Q: What does HSEsol give for rhombohedral AuIn26As26I in R3m?
A: The computed E_gap is 0.0 eV.

Task: estimate the r2SCAN result for the (10-1) surface plane of monoclinic BaGe (barium monogermanide) in P21/c.
Answer: surface energy γ 0.6 J m⁻²

Q: What does r2SCAN give for monoclinic Ba8O(O2)7 in C2/m?
A: The B_0 is 75 GPa.

Q: What does r2SCAN give for NaGa6Al2TaN10 in R3m?
A: The formation energy per atom is -0.9 eV per atom.

Task: estimate the r²SCAN+U result for orthorhombic Sr7Cu16HgO24 in Pmm2.
Answer: energy of the lowest non-ferromagnetic order relative to the ferromagnetic state -157.3 meV per magnetic atom

Q: What does G0W0 with spin-orbit coupling give for B3 calcium telluride?
A: The computed E_gap is 4.5 eV.
In the lab, CaTe (Fm-3m) shows an optical gap of 4.1 eV.

Q: What does r2SCAN give for monoclinic NaV4S8 in Cm?
A: The crystal density is 2.96 g/cc, the E_compound − E_competing phases is 10 meV atom⁻¹, the crystal binding energy relative to isolated atoms is 4.47 eV per atom and the DOS(E_F) is 0.20 per eV per atom.

Task: estimate the r2SCAN result for the (001) surface plane of orthorhombic MnSn in Pnma.
Answer: electron work function 4.1 eV